Calculated properties

Within HSE06, YCr(BO3)2 (space group R-3) is found to have a formation energy from the elements of -2.85 eV atom⁻¹.
Within r2SCAN, Hf₆ON₂ (21̄1̄1) (space group #162) is found to have a surface formation energy of 1.79 J/m^2.
FeCoAl (space group P3m1) was studied in r2SCAN+DMFT at 600 K with a fixed double counting, where its relative change in resistivity for a tenfold reduction in the assumed scattering rate equals 4 %, its paramagnetic PF (DMFT, 600 K) equals 1.0 μW/(cm K²) and its electronic thermal conductivity at 600 K from DMFT equals 5.74 W m-1 K-1.
gamma-Nb₄N₃ was studied in PBEsol, where its magnetization M equals 0.00 μ_B/atom.
Within r2SCAN, Sr₂Rh₃Zn (0001) (space group #166) is found to have a surface formation energy of 1.02 J/m^2.
Within r2SCAN, Fe₃Co₄Ge (space group #166) is found to have a maximum on-site magnetic moment of 3.16 μB, a μ_0M_s of 2.00 T, an abs((N_↑ − N_↓)/(N_↑ + N_↓)) at E_F of 41 % and an energy by which FM order is favored over the best competing order of 76 meV per magnetic atom.
Within HSE06, β-magnesium molybdate is found to have a computed energy gap of 5.20 eV. Experimentally, it has a band gap of 4.97 eV (single crystal, optical absorption edge).
Within r2SCAN+rVV10, TlSc(SO₄)₂ (0001) (space group #164) is found to have a VBM depth below vacuum of 7.02 eV.
Within Meep, on r2SCAN+rVV10, Tm₅Pt₂ (space group #15) is found to have a dense L/S contrast of the mask of 94.6 % and a best focus (BF) difference between two pitches on the photomask of 9.7 nm.
Within AMSET without the carriers' screening of phonons (r2SCAN's bands fitted to HSE06's, with spin-orbit coupling), AgCuCdSiTe4 (space group I-4) (temperature: 600, bands: hse06, carriers: electrons, doping: 19) is found to have an electron POP scattering rate at 600 K (undoped crystal) of 34.1 per ps and a thermoelectric power from AMSET for 10¹⁹ electrons/cm³ at 600 K of -201 μV K⁻¹.
Within PBEsol, La₄GeTe₃ (space group #65) (wavelength: 633, thickness: 10) is found to have a CIELAB b* of 2, a chroma C* of 2, an integrated solar absorptance A_sol of an optically flat surface of 63 %, a visible light transmission (VLT) at 10 nm film thickness of 49 %, a width of the photon-energy interval showing hyperbolic behaviour of 0.00 eV and a variation of reflectance R with polarisation at 633 nm of 4 points.
Within r2SCAN+U, SrCoRuO₃(O₂) (space group #14) is found to have an incompressibility of 116 GPa.
Within r2SCAN+rVV10, the (012) surface of Cu3SbS3 (space group P212121) is found to have a surface formation energy of 0.55 J/m^2.
Zr23S32 (space group P1) was studied in r2SCAN, where its intermediate principal plasma energy normalized to the largest equals 0.98, its integrated solar absorptance A_sol of an optically flat surface equals 52 %, its visible light transmission (VLT) at 10 nm film thickness equals 54 %, its plasmonic figure of merit −ε′/ε″ at 633 nm equals 0.33, its R(633 nm) equals 48 % and its variation of reflectance R with polarisation at 633 nm equals 22 points.
rhombohedral FeF3 (space group R-3c) was studied in r2SCAN, where its magnetization M equals 0.00 μ_B/atom.
actinium mononitride (space group #225) was studied in HSE06, where its computed lowest direct bandgap equals 0.50 eV and its crystal density equals 9.56 g cm⁻³.